{"formula": "V2InBiO8", "sg": "P-3m1", "xc": "r2SCAN shifted to the HSE06 gap with spin–orbit coupling", "refractive index at long wavelengths": 2.09, "electronic permittivity": 4.38, "refractive index at 589 nm": 2.17, "birefringence at long wavelengths": 0.100, "birefringence at 589 nm": 0.088, "Abbe number": 19}
{"formula": "C8H8FNO", "sg": "Cc", "xc": "r2SCAN+rVV10 shifted to the HSE06 gap", "refractive index at long wavelengths": 1.72, "electronic permittivity": 2.96, "refractive index at 589 nm": 1.77, "birefringence at long wavelengths": 0.126, "birefringence at 589 nm": 0.129, "Abbe number": 21}
{"formula": "Ga4NdNaSe8", "sg": "Fddd", "xc": "r2SCAN+rVV10 shifted to the HSE06 gap", "refractive index at long wavelengths": 2.55, "electronic permittivity": 6.51, "refractive index at 589 nm": 2.73, "birefringence at long wavelengths": 0.192, "birefringence at 589 nm": 0.244, "onset of direct absorption at 1 per μm [eV]": 2.91}
{"formula": "alpha-Zn2BaAs2", "sg": "Pnma", "xc": "r2SCAN shifted to the HSE06 gap", "refractive index at long wavelengths": 3.46, "electronic permittivity": 12.0, "refractive index at 589 nm": 4.17, "birefringence at long wavelengths": 0.115, "birefringence at 589 nm": 0.478, "onset of direct absorption at 1 per μm [eV]": 1.44}
{"formula": "InBi2Tl3S6", "sg": "C2/m", "xc": "r2SCAN+rVV10 shifted to the HSE06 gap", "refractive index at long wavelengths": 3.34, "electronic permittivity": 11.2, "refractive index at 589 nm": 4.13, "birefringence at long wavelengths": 0.118, "birefringence at 589 nm": 0.287, "onset of direct absorption at 1 per μm [eV]": 1.75}
{"formula": "Mn(SO4)(OH)·2H2O", "sg": "P21/c", "xc": "r2SCAN+U+rVV10 shifted to the HSE06 gap", "refractive index at long wavelengths": 1.71, "electronic permittivity": 2.91, "refractive index at 589 nm": 1.76, "birefringence at long wavelengths": 0.155, "birefringence at 589 nm": 0.237, "onset of direct absorption at 1 per μm [eV]": 2.68}
{"formula": "AlVO4-type AlPO4", "xc": "r2SCAN shifted to the HSE06 gap", "refractive index at long wavelengths": 1.63, "electronic permittivity": 2.64, "refractive index at 589 nm": 1.64, "birefringence at long wavelengths": 0.025, "birefringence at 589 nm": 0.026, "Abbe number": 95, "experiment": "AlPO4 (P3221): electronic permittivity 2.32 (in the basal plane, optical value quoted from Weber's handbook); AlPO4 (berlinite): refractive index 1.529 (at 589 nm, single tabulated index)"}
{"formula": "chalcopyrite ZnGeP2", "sg": "I-42d", "xc": "r2SCAN shifted to the HSE06 gap", "refractive index at long wavelengths": 3.16, "electronic permittivity": 9.96, "refractive index at 589 nm": 3.60, "birefringence at long wavelengths": 0.022, "birefringence at 589 nm": 0.054, "onset of direct absorption at 1 per μm [eV]": 2.37, "experiment": "refractive index 3.09 (chalcopyrite), electronic permittivity 10.07 (chalcopyrite), size of the birefringence 0.04 (chalcopyrite, approximate)"}
{"formula": "U2MnBa3S9", "sg": "P-3m1", "xc": "r2SCAN+rVV10 shifted to the HSE06 gap", "refractive index at long wavelengths": 2.76, "electronic permittivity": 7.61, "refractive index at 589 nm": 3.94, "birefringence at long wavelengths": 0.022, "birefringence at 589 nm": 0.583, "onset of direct absorption at 1 per μm [eV]": 1.88}
{"formula": "C7H8S", "sg": "P21/c", "xc": "r2SCAN+rVV10 shifted to the HSE06 gap", "refractive index at long wavelengths": 1.81, "electronic permittivity": 3.26, "refractive index at 589 nm": 1.85, "birefringence at long wavelengths": 0.205, "birefringence at 589 nm": 0.235, "Abbe number": 26}
{"formula": "Na2InCrS4", "sg": "P2/m", "xc": "r2SCAN shifted to the HSE06 gap", "refractive index at long wavelengths": 2.43, "electronic permittivity": 5.90, "refractive index at 589 nm": 2.61, "birefringence at long wavelengths": 0.191, "birefringence at 589 nm": 0.265, "onset of direct absorption at 1 per μm [eV]": 2.88}
{"formula": "ScVP2O8", "sg": "C2/m", "xc": "r2SCAN+U shifted to the HSE06 gap", "refractive index at long wavelengths": 1.78, "electronic permittivity": 3.17, "refractive index at 589 nm": 1.80, "birefringence at long wavelengths": 0.127, "birefringence at 589 nm": 0.142, "Abbe number": 44}
{"formula": "MnC2O6", "sg": "R-3", "xc": "r2SCAN+U+rVV10 shifted to the HSE06 gap", "refractive index at long wavelengths": 2.17, "electronic permittivity": 4.70, "refractive index at 589 nm": 2.34, "birefringence at long wavelengths": 0.479, "birefringence at 589 nm": 0.583, "Abbe number": 7.3}
{"formula": "RbCs2SiF7", "sg": "Cmmm", "xc": "r2SCAN shifted to the HSE06 gap", "refractive index at long wavelengths": 1.46, "electronic permittivity": 2.14, "refractive index at 589 nm": 1.47, "birefringence at long wavelengths": 0.005, "birefringence at 589 nm": 0.006, "Abbe number": 100}
{"formula": "CsOH·3H2O", "sg": "P21/c", "xc": "r2SCAN+rVV10 shifted to the HSE06 gap", "refractive index at long wavelengths": 1.52, "electronic permittivity": 2.31, "refractive index at 589 nm": 1.53, "birefringence at long wavelengths": 0.005, "birefringence at 589 nm": 0.005, "Abbe number": 72}
{"formula": "YAg(CO3)2", "sg": "C2/c", "xc": "r2SCAN shifted to the HSE06 gap", "refractive index at long wavelengths": 1.74, "electronic permittivity": 3.04, "refractive index at 589 nm": 1.76, "birefringence at long wavelengths": 0.107, "birefringence at 589 nm": 0.113, "Abbe number": 51}
{"formula": "KPbIF2", "sg": "Cmcm", "xc": "r2SCAN shifted to the HSE06 gap", "refractive index at long wavelengths": 1.91, "electronic permittivity": 3.66, "refractive index at 589 nm": 1.97, "birefringence at long wavelengths": 0.061, "birefringence at 589 nm": 0.077, "Abbe number": 21}
{"formula": "Cs3VCl6·4H2O", "sg": "Immm", "xc": "r2SCAN+U shifted to the HSE06 gap", "refractive index at long wavelengths": 1.57, "electronic permittivity": 2.46, "refractive index at 589 nm": 1.59, "birefringence at long wavelengths": 0.047, "birefringence at 589 nm": 0.050, "Abbe number": 51}
{"formula": "antifluorite Na2Te", "xc": "r2SCAN+rVV10 shifted to the HSE06 gap", "refractive index at long wavelengths": 2.03, "electronic permittivity": 4.13, "refractive index at 589 nm": 2.16, "Abbe number": 9.7, "onset of direct absorption at 1 per μm [eV]": 2.95, "theoretical onset above band gap [eV]": 0.02}
{"formula": "AgBiVO5", "sg": "P-1", "xc": "r2SCAN shifted to the HSE06 gap", "refractive index at long wavelengths": 2.53, "electronic permittivity": 6.43, "refractive index at 589 nm": 3.91, "birefringence at long wavelengths": 0.887, "birefringence at 589 nm": 2.717, "onset of direct absorption at 1 per μm [eV]": 1.93}
{"formula": "HfAg3LiS4", "sg": "P-43m", "xc": "r2SCAN shifted to the HSE06 gap", "refractive index at long wavelengths": 2.27, "electronic permittivity": 5.17, "refractive index at 589 nm": 2.40, "onset of direct absorption at 1 per μm [eV]": 2.90, "theoretical onset above band gap [eV]": 0.43, "onset of direct absorption at 10 per μm [eV]": 3.98}
{"formula": "MnLuRbTe3", "sg": "Cmcm", "xc": "r2SCAN+rVV10 shifted to the HSE06 gap", "refractive index at long wavelengths": 2.54, "electronic permittivity": 6.43, "refractive index at 589 nm": 2.85, "birefringence at long wavelengths": 0.228, "birefringence at 589 nm": 0.419, "onset of direct absorption at 1 per μm [eV]": 2.48}
{"formula": "VAgRb2S4", "sg": "Fddd", "xc": "r2SCAN+rVV10 shifted to the HSE06 gap", "refractive index at long wavelengths": 2.23, "electronic permittivity": 4.96, "refractive index at 589 nm": 2.46, "birefringence at long wavelengths": 0.152, "birefringence at 589 nm": 0.186, "onset of direct absorption at 1 per μm [eV]": 2.51}
{"formula": "ThCs2Br4Cl2", "sg": "C2/m", "xc": "r2SCAN+rVV10 shifted to the HSE06 gap", "refractive index at long wavelengths": 1.79, "electronic permittivity": 3.19, "refractive index at 589 nm": 1.82, "birefringence at long wavelengths": 0.037, "birefringence at 589 nm": 0.042, "Abbe number": 34}
{"formula": "Sc7CoBr12", "sg": "R-3", "xc": "r2SCAN+rVV10 shifted to the HSE06 gap", "refractive index at long wavelengths": 2.76, "electronic permittivity": 7.61, "refractive index at 589 nm": 2.16, "birefringence at long wavelengths": 0.601, "birefringence at 589 nm": 0.037, "onset of direct absorption at 1 per μm [eV]": 0.69}
{"formula": "MoY3Na3O8", "sg": "C2/m", "xc": "r2SCAN+U shifted to the HSE06 gap", "refractive index at long wavelengths": 1.91, "electronic permittivity": 3.63, "refractive index at 589 nm": 1.96, "birefringence at long wavelengths": 0.164, "birefringence at 589 nm": 0.183, "onset of direct absorption at 1 per μm [eV]": 3.67}
{"formula": "rock-salt MgTe", "xc": "r2SCAN shifted to the HSE06 gap with spin–orbit coupling", "refractive index at long wavelengths": 2.75, "electronic permittivity": 7.59, "refractive index at 589 nm": 3.01, "onset of direct absorption at 1 per μm [eV]": 2.89, "theoretical onset above band gap [eV]": 2.09, "onset of direct absorption at 10 per μm [eV]": 3.28}
{"formula": "CaY2Te2Se2", "sg": "P2/m", "xc": "r2SCAN+rVV10 shifted to the HSE06 gap", "refractive index at long wavelengths": 2.58, "electronic permittivity": 6.66, "refractive index at 589 nm": 2.89, "birefringence at long wavelengths": 0.086, "birefringence at 589 nm": 0.163, "onset of direct absorption at 1 per μm [eV]": 2.08}
{"formula": "CH5MnO4P", "sg": "Pnma", "xc": "r2SCAN+rVV10 shifted to the HSE06 gap", "refractive index at long wavelengths": 1.58, "electronic permittivity": 2.49, "refractive index at 589 nm": 1.59, "birefringence at long wavelengths": 0.024, "birefringence at 589 nm": 0.025, "Abbe number": 67}
{"formula": "RhPbRbF6", "sg": "Imma", "xc": "r2SCAN shifted to the HSE06 gap", "refractive index at long wavelengths": 1.67, "electronic permittivity": 2.77, "refractive index at 589 nm": 1.70, "birefringence at long wavelengths": 0.030, "birefringence at 589 nm": 0.057, "Abbe number": 24}
{"formula": "C7H12O2", "sg": "P21", "xc": "r2SCAN+rVV10 shifted to the HSE06 gap", "refractive index at long wavelengths": 1.57, "electronic permittivity": 2.45, "refractive index at 589 nm": 1.58, "birefringence at long wavelengths": 0.090, "birefringence at 589 nm": 0.095, "Abbe number": 69}
{"formula": "IrPr3O7", "sg": "Cmcm", "xc": "r2SCAN shifted to the HSE06 gap", "refractive index at long wavelengths": 2.37, "electronic permittivity": 5.63, "refractive index at 589 nm": 2.58, "birefringence at long wavelengths": 0.065, "birefringence at 589 nm": 0.355, "onset of direct absorption at 1 per μm [eV]": 1.39}